First-principles data

At the the Wannier-Mott model (on r2SCAN's masses and permittivity) level, PdBrCl [P21/c] shows a binding energy of the exciton by the Wannier-Mott model of 0.137 eV and a radius of the exciton by the Wannier-Mott model of 6.1 Å. According to r2SCAN, RhPdBe2 [P4/mmm] has a volume of 10.8 Å³ per atom. According to PBE with independent particles and HSE06's gap, at 589 nm, the potassium lithium arsenide KLi2As [No. 59] (gap: HSE06, wavelength: 589, thickness: 500) has a refractive index at 589 nm of 2.91 and a birefringence at 589 nm of 0.337. In the lab, AgI (P63mc) shows a volume of 34.03 Å³/atom (diffraction). According to r2SCAN, iodargyrite (AgI) has a volume of 35.6 Å³ per atom. At the r2SCAN+rVV10 level, the mercury tin fluoride Hg5Sn2F12 [No. 2] shows a volume of 16.6 Å³ per atom. According to HSE06, AgHgSI [Pna21] has a calculated band gap of 2.51 eV. As measured, Hf0.5Ti0.5O2 (alloy, Pbcn) has a static permittivity of 33 (293 K, dielectric measurement at 1 kHz). At the r2SCAN level, ordered Hf0.5Ti0.5O2 [No. 30] shows a static dielectric constant of 31.8. In experiments on LiF (Fm-3m), the refractive index is 1.392 (single crystal, average index). According to r2SCAN, of the electrons alone, at long wavelengths, zinc blende LiF has a birefringence of 0.000 and a refractive index of 1.355. According to HSE06, the potassium aluminum fluoride KAlF4 [No. 63] has a calculated least direct gap of 9.67 eV. At the r2SCAN level, the strontium zinc zirconium nitride SrZn3ZrN4 [No. 84] shows a calculated Kane energy of the transition across the least direct gap of 0.00 eV. At the G0W0 with spin-orbit coupling level, RbIrPbH6 [P63mc] shows a calculated band gap of 3.24 eV. At the HSE06+D3 level, Sc2Se2BrCl [No. 25] shows a calculated band gap of 2.21 eV.